Computed values

We ran HISS on monoclinic ordered Sc0.375In0.375Al0.25N (space group P2/m) and found that its calculated bandgap is 3.9 eV. We ran B3PW91 on monoclinic K2Ag2ThS4 (space group C2/m) and found that its calculated bandgap is 2.9 eV. When Al2B2AsP3 (space group Pm) is calculated with B3PW91, the calculated bandgap is 1.8 eV. We ran TASK on Sr2ScBiO6 (space group I4/m) and found that its calculated bandgap is 2.8 eV. When tetragonal chromium monoxide (space group P4_2/mmc) is calculated with r2SCAN (remark: not the ground state), the calculated bandgap is 0.0 eV. When orthorhombic ordered Mg0.4Zn0.6S0.8Se0.2 (space group Imm2) is calculated with DD-r2SCANH, the calculated bandgap is 4.1 eV. We ran r2SCAN on orthorhombic iron orthoniobate (space group Pnc2) (remark: not the ground state) and found that its calculated bandgap is 1.3 eV. Experiment gives FeNbO4 (alloy, Pbcn) a band gap of 2.08 eV (photoelectrochemical spectral response). When monoclinic ordered Ca0.2Sr0.8Se0.6S0.4 (space group Cm) is calculated with r2SCAN, the calculated bandgap is 2.7 eV.